Compound; Symmetry; Theory; Result; experiment
CsFe₂Se₃; Cmcm; r²SCAN+rVV10; "theoretical density 4.85 g/cm3; E_compound − E_competing phases -44 meV atom⁻¹; cohesive energy 3.94 eV per atom"; -
CoTa2O6; P42/mnm; DFT-PBE; cell volume per atom 11.7 Å3/atom; volume = 11.43 Å³/atom (diffraction)